Simulation summary

We ran GGA-PBEsol on antifluorite Li2S and found that its volume is 15 Å3/atom. In experiments on Li2S (Fm-3m), the volume is 15.62 Å³/atom (diffraction).

We ran GGA-PBEsol on LiZnN (space group F-43m) and found that its lowest zone-centre optic mode frequency (negative when imaginary) is 340.6 cm⁻¹ and its birefringence (n_e − n_o) is 0.000.

When Rh3Ni (space group P-6m2) is calculated with PET-OMAD-S (machine-learned potential), the Voigt–Reuss–Hill shear modulus is 114.2 GPa, the VRH Young's modulus is 300.8 GPa, the C11 is 468.6 GPa, the C12 is 168.7 GPa, the C13 is 188.1 GPa and the C33 is 428.3 GPa.

When ScInN2 (space group P3m1) (+1.2% biaxial strain in the (0001) plane) is calculated with GGA-PBEsol, the a-axis lattice constant is 3.572 Å, the length of lattice vector c is 5.351 Å, the ρ is 5.273 g/cc, the average nearest-neighbor distance ⟨d_NN⟩ is 2.113 Å, the distance from indium to the closest atom in its first coordination shell is 2.152 Å and the distance from In to its farthest first-shell neighbor is 2.180 Å.

When Al3Pb (space group Pm-3m) is calculated with EAM (force field), the incompressibility is 56 GPa.

When MgGeN2 (space group P3m1) (+1.5% biaxial strain in the (0001) plane) is calculated with GGA-PBEsol (remark: doubtful: the gap is so narrow that the bands may be crossed or inverted), the calculated E_gap is 0.1 eV. Experimentally, MgGeN2 (Pna21) has a band gap of 4.28 eV (film, optical transmittance).

We ran r2SCAN meta-GGA on ZrRuNb2N4 (space group P-6m2) and found that its lowest zone-centre optic mode frequency (negative when imaginary) is -293.2 cm⁻¹.

When face-centered cubic Ag is calculated with GGA-PBEsol, the incompressibility is 118 GPa. Measurements on Ag (Fm-3m) find a bulk modulus of 103.6 GPa (fcc, 298 K).

We ran r2SCAN meta-GGA on V3MoAl2N2 (space group P3m1) and found that its volume is 12 Å3/atom.

When YZn5 (space group P6/mmm) is calculated with DFT-LDA, the volume is 15 Å3/atom. In the lab, it shows a volume of 17.00 Å³/atom (diffraction).

We ran r2SCAN meta-GGA on LiCu2Si (space group Fm-3m) and found that its N(E) within ~0.2 eV of E_F is 0.214 states/eV per atom and its mean Fermi speed is 11.04 10⁵ m/s.

When TiRuNiSi2 (space group I-4m2) is calculated with PET-OMAD-S (machine-learned potential), the Voigt–Reuss–Hill shear modulus is 61.27 GPa, the VRH Young's modulus is 165.2 GPa, the C11 is 221.2 GPa, the C12 is 170.1 GPa, the C13 is 132.8 GPa and the C33 is 325.4 GPa.

We ran r2SCAN meta-GGA on antifluorite Mg2Ge (space group Fm-3m) and found that its volume is 21 Å3/atom.

We ran MACE-MPA-0 (machine-learned potential) on In2AlP2As (space group P3m1) and found that its incompressibility is 68 GPa.

When AuSn3 (space group Pm-3m) is calculated with GGA-PBEsol, the volume is 24 Å3/atom.

When wurtzite ZnS (space group P63mc) (started as wurtzite) is calculated with MS2, the calculated minimum direct band gap is 2.564 eV. When it is measured, the band gap is 3.91 eV (2H, 2 K, gap at Gamma).

When B3 ZnO is calculated with GGA-PBE, the calculated minimum direct band gap is 0.717 eV. Measurements on it find a band gap of 3.27 eV (zinc blende).

When 6H-SiC (+2.4% biaxial strain in the (11-20) plane) is calculated with PET-OMAD-S+D3(BJ) (machine-learned potential), the strain energy per atom is 18.93 meV atom⁻¹ and the mean biaxial stress (tension positive) is 12.04 GPa.

We ran SCAN on 3C-GaP and found that its volume is 21 Å3/atom. In experiments on it, the volume is 20.24 Å³/atom (diffraction).

When SnN3 (space group R-3m) is calculated with RPBE (remark: doubtful), the N(E) within ~0.2 eV of E_F is 0.146 states/eV per atom.

We ran GGA-PBE on NiAs-type ScTe (+2.4% uniaxial strain along [0001]) and found that its volume is 26 Å3/atom.

We ran GLLB-SC on HfSiC2 (space group R3m) and found that its calculated minimum direct band gap is 2.444 eV.

We ran GGA-PBEsol on zinc blende ZnSe (space group F-43m) (+2% biaxial strain in the (001) plane) and found that its volume is 23 Å3/atom. When unstrained ZnSe (F-43m) is measured, the volume is 22.76 Å³/atom (diffraction).

We ran DFT-LDA on V3S2 (space group R32) (on the lattice of Ni3S2) and found that its calculated E_gap is 0.0 eV.

When TiMoN2 (space group Imm2) is calculated with GGA-PBE (remark: without LO-TO splitting), the highest Γ-point phonon frequency is 611 cm⁻¹.

When TiSiO4 (space group I-4m2) is calculated with GGA-PBE (remark: doubtful: the cell's symmetry or starting geometry may have kept it from a lower structure), the hole effective mass (harmonic mean over directions) is 1.623 mₑ, the Voigt–Reuss–Hill shear modulus is 25.17 GPa and the VRH Young's modulus is 70.15 GPa.

We ran r2SCAN meta-GGA on ScAlN2 (space group P3m1) and found that its volume is 12 Å3/atom.

We ran DFT-LDA on ZnSiN2 (space group P3m1) and found that its calculated minimum direct band gap is 0.860 eV.

When hcp Mg (space group P63/mmc) (+1.5% biaxial strain in the (0001) plane) is calculated with MEAM (force field), the strain energy per atom is 2.328 meV atom⁻¹ and the mean biaxial stress (tension positive) is 1.036 GPa.

We ran DFT-LDA on GeS2-II and found that its hole effective mass (harmonic mean over directions) is 0.488 mₑ.

When half-Heusler NbRuSb is calculated with r2SCAN meta-GGA (remark: without LO-TO splitting), the highest Γ-point phonon frequency is 230 cm⁻¹.

We ran GGA-PBEsol on B1 ScS and found that its a-axis lattice constant is 5.147 Å, its ρ is 3.752 g/cc and its average nearest-neighbor distance ⟨d_NN⟩ is 2.573 Å. When it is measured, a = 5.192 Å (Guinier powder X-ray diffraction) and the density is 3.66 g/cm³ (NaCl type, 298 K).